Bi2WO6 (C2/m): theory against experiment

Volume. Calculations give 14.43 Å³/atom with PET-OMat-S (machine-learned potential), 14.09 Å³/atom with PET-OMat-S+D3(BJ) (machine-learned potential), 13.84 Å³/atom with DFT-r2SCAN, 13.4 Å³/atom with HSE06+D3, 13.82 Å³/atom with DFT-HSE06, 13.76 Å³/atom with PET-OMAD-S (machine-learned potential), 13.76 Å³/atom with DFT-PBEsol and 13.66 Å³/atom with r2SCAN+rVV10. In the lab it is 14.40 Å³/atom (diffraction).